First-principles data

DFT (r2SCAN) run on Ca2CrMn2O2P2 [I4/mmm] finished: cell volume per atom = 15 A^3/atom
r2SCAN+rVV10 run on FeGeTe3 [Pm] finished: cell volume per atom = 27 A^3/atom
r2SCAN+rVV10 run on AuCs4Cu3Se2Te14 [P1] finished: cell volume per atom = 35 A^3/atom
DFT (r2SCAN) run on O4RuZr [Cmmm] finished: cell volume per atom = 12 A^3/atom
r2SCAN+U run on CoGa2O5 [Pnnm] finished: cell volume per atom = 12 A^3/atom
DFT (r2SCAN) run on CeHgO3Rb [Imm2] finished: cell volume per atom = 19 A^3/atom
DFT (r2SCAN) run on CrTaTi [Imma] finished: cell volume per atom = 16 A^3/atom
r2SCAN+rVV10 run on GeNi2Te5 [Pm] finished: cell volume per atom = 24 A^3/atom
DFT (r2SCAN) run on In2Al [P21/m] finished: cell volume per atom = 23 A^3/atom
DFT (r2SCAN) run on Ag2HfTiO5 [P1] finished: cell volume per atom = 14 A^3/atom
r2SCAN+U run on Fe4Hf3O12 [R3m] finished: cell volume per atom = 12 A^3/atom
DFT (r2SCAN) run on SrLaCuN2 [Pnma] finished: cell volume per atom = 19 A^3/atom
DFT (r2SCAN) run on NiPd2Zn [I4/mmm] finished: cell volume per atom = 13 A^3/atom
r2SCAN+D4 run on Bi6Po2Se3Te4 [C2/m] finished: cell volume per atom = 34 A^3/atom
r2SCAN+rVV10 run on Ni3N [P6322] finished: cell volume per atom = 10 A^3/atom
r2SCAN+rVV10 run on HgSnSr2 [P4/mmm] finished: cell volume per atom = 32 A^3/atom
DFT (r2SCAN) run on CuHfS4W [Imm2] finished: cell volume per atom = 18 A^3/atom
r2SCAN+rVV10 run on BF3H3N [Cm] finished: cell volume per atom = 8 A^3/atom; vs experimental value: BF3H3N (Pbca): volume = 9.17 Å³/atom (95 K, diffraction)
DFT (r2SCAN) run on As4Ba2Fe3Pd [P4_2/mcm] finished: cell volume per atom = 22 A^3/atom
DFT (r2SCAN) run on GdIn2O4 [R-3m] finished: cell volume per atom = 15 A^3/atom
r2SCAN+rVV10 run on Bi2IrSe5 [C2/m] finished: cell volume per atom = 26 A^3/atom
r2SCAN+rVV10 run on O5Pb2Ti [Pnma] finished: cell volume per atom = 14 A^3/atom
DFT (r2SCAN) run on D024 Ni3Ti finished: cell volume per atom = 11 A^3/atom; vs experimental value: volume = 11.67 Å³/atom (diffraction)
DFT (r2SCAN) run on B3Ga2 [P-1] finished: cell volume per atom = 12 A^3/atom
r2SCAN+U run on Au2O5TiZr [P-1] finished: cell volume per atom = 14 A^3/atom
LAK run on CsK4P2Rb [R-3m] finished: cell volume per atom = 32 A^3/atom
DFT (r2SCAN) run on SrLa3SbSe4 [Pnma] finished: cell volume per atom = 31 A^3/atom
DFT (PBEsol) run on S2SnTl2 [Fddd] finished: cell volume per atom = 28 A^3/atom
r2SCAN+rVV10 run on CuNiS4Y [Fmmm] finished: cell volume per atom = 19 A^3/atom
hybrid DFT (HSE06) run on FeMoO4 [I4_1md] finished: cell volume per atom = 11 A^3/atom
r2SCAN+rVV10 run on Ba2Ca3O5 [C2/m] finished: cell volume per atom = 16 A^3/atom
r2SCAN+rVV10 run on Cu8Ge8LuY7 [P3m1], NSP calculation finished: cell volume per atom = 19 A^3/atom